Calculated properties

When MnFeCoNi [Pmm2, #25] is calculated with vdW-DF2, the density of states within about 0.4 eV of the Fermi level is 1.160 states/eV per atom and the largest spin moment on one atom is 2.536 μB.

When VNiSi [F-43m, #216] is calculated with DFT (PBE), the magnetic moment is 0.31 μB per atom.

We ran r2SCAN+D3(BJ)-ATM on NbRe3S6Se2 [P3m1] (remark: doubtful: it includes the strain energy of another functional's geometry) and found that its formation energy is -0.57 eV per atom.

When zinc silicon nitride [R3m, #160] is calculated with PBE+D4, the bulk modulus is 178 GPa.

When HfZrS4 [P-3m1, #164] (-4.5% uniaxial strain along [1-100]) is calculated with PBE+D3(BJ), the electron effective mass is 0.44 electron masses.

When Ge3Si [P3m1, #156] (-1% uniaxial strain along [0001]) is calculated with DFT-LDA (remark: without LO-TO splitting), the highest zone-center phonon is 406 cm⁻¹.

When WV3Si2Ge2 [Pm, #6] is calculated with PET-OMAD-S (machine-learned potential) (remark: doubtful: it relaxed to a cell whose proportions differ from the given one's by over 8%), the volume is 13.9 Å³ per atom.

We ran DFT-LDA on Ge2Sc2S5 [P-3m1, #164] and found that its volume is 19.4 Å³ per atom.

When LaMn2Ge2 [I4/mmm, #139] (-4.5% biaxial strain in the (001) plane, other dimensions held) is calculated with DFT (PBE), the computed band gap is 0.00 eV.

We ran HSEsol on Cs2SnI6 [Fm-3m] (-1.5% biaxial strain in the (001) plane) and found that its computed smallest direct gap is 0.476 eV.

We ran DFT (PBEsol) on RbSbF6 [R-3] and found that its volume is 16.5 Å³ per atom.

We ran DFT (PBEsol) on Ta3NbC4 [I4/mmm, #139] (-2.25% uniaxial strain along [100], other dimensions held) and found that its density of states within about 0.2 eV of the Fermi level is 0.309 states/eV per atom, its energy relative to the unstrained cell is 15.90 meV/atom and its uniaxial stress, positive in tension is -20.41 GPa.

When Cd4S3Se [C2/m, #12] is calculated with PBEsol+D3(BJ), the density of states within about 0.2 eV of the Fermi level is 0.083 states/eV per atom.

When CuBS2 [I-42d, #122] (+1.2% biaxial strain in the (001) plane) is calculated with DFT-LDA, the computed smallest direct gap is 1.522 eV. Measurements on unstrained CuBS2 (I-42d) find a band gap of 3.61 eV (powder, UV-Vis diffuse reflectance).

When Cu2FeGeS4 [I-42m] is calculated with DFT (PBEsol) (remark: not the ground state), the magnetic moment is 0.49 μB per atom.

We ran PBE0 on SrMgZnN2 [P2/c, #13] and found that its computed band gap is 2.84 eV.

When NbGe2Sb [P3m1, #156] (on the lattice of VGe2Sb) is calculated with rSCAN, the density of states within about 0.4 eV of the Fermi level is 0.510 states/eV per atom.

We ran rSCAN on WMo [Cmmm, #65] (-3% biaxial strain in the (100) plane) and found that its density of states within about 0.2 eV of the Fermi level is 0.501 states/eV per atom.

We ran PET-OMat-S (machine-learned potential) on Ga4TeSe2S [Cm, #8] and found that its volume is 25.5 Å³ per atom.

When LiBS2 [P3m1] (+2% uniaxial strain along [0001]) is calculated with DFT-LDA (remark: without LO-TO splitting), the highest zone-center phonon is 930 cm⁻¹.

We ran DFT (PBE) on TaVP2 [Pmm2, #25] and found that its volume is 14.7 Å³ per atom.

When BaCaTi2O6 [P4mm, #99] (+1% biaxial strain in the (001) plane) is calculated with rigid-ion Morse (force field) (remark: doubtful: it relaxed to a cell whose proportions differ from the given one's by over 8%), the energy relative to the unstrained cell is 1.850 meV/atom and the mean in-plane stress, positive in tension is 2.418 GPa.

When MgCo3Zn4O8 [P3m1] is calculated with PBE+U, the volume is 12.3 Å³ per atom.

We ran r2SCAN meta-GGA on Co3N4 [Fd-3m] (on the lattice of Co3O4) (remark: doubtful) and found that its density of states within about 0.4 eV of the Fermi level is 0.753 states/eV per atom.